Calculated properties

Calculations on Hf3O3N2 [Cmcm] (wavelength: 248, thickness: 2000, diameter: 50, bias: 3, gap: HSE06, bands: semilocal) with HSE06, with r2SCAN's spin-orbit correction yield a theoretical band gap in the photodiode of 4.57 eV.

Calculations on CuAlGe2N4 [Pc] with r2SCAN+rVV10 yield a density of 5.58 g/cm³, an energy above competing phases of 51 meV/atom and a cohesive energy of 4.90 eV/atom.

With r2SCAN, we obtain for Ti6GaSbH2 [I4/mmm] a volume of 14 Å³/atom.

With r2SCAN, we obtain for YNbN2 [R3m] a shear modulus of 150 GPa and a Young's modulus of 371 GPa.

With r2SCAN+DMFT at 600 K with a fixed double counting, we obtain for CrMnSi4 [P6222] (double counting: fixed, bands: r2scan, kelvin: 600) a resistivity's change with a tenth of the assumed scattering rate of 34 % and a paramagnet's electronic thermal conductivity at 600 K by DMFT of 3.2 W/(m K).

Calculations on Sc2AsSe [R-3m] with r2SCAN yield a formation energy of -1.8 eV/atom.

Calculations on KSr2Ta3O9 [P4/mmm] with r2SCAN yield a formation energy of -3.1 eV/atom.

Calculations on LiCu2VS4 [P222] with r2SCAN yield a density of 3.14 g/cm³, an energy above competing phases of 40 meV/atom and a cohesive energy of 4.10 eV/atom.

Calculations on LiZrPdIn [F-43m] with r2SCAN yield a volume of 17 Å³/atom.

With r2SCAN+rVV10, we obtain for SrAgP [P63/mmc] a volume of 23 Å³/atom. In experiments on it, the volume is 23.09 Å³/atom (diffraction).

Calculations on fingerite (Cu11V6O26) with r2SCAN+U yield a theoretical least direct gap of 1.86 eV.

With r2SCAN0, we obtain for K2Hf3O6(O2) [P21/m] a theoretical least direct gap of 6.51 eV, a density of 6.47 g/cm³ and an energy above competing phases of 80 meV/atom.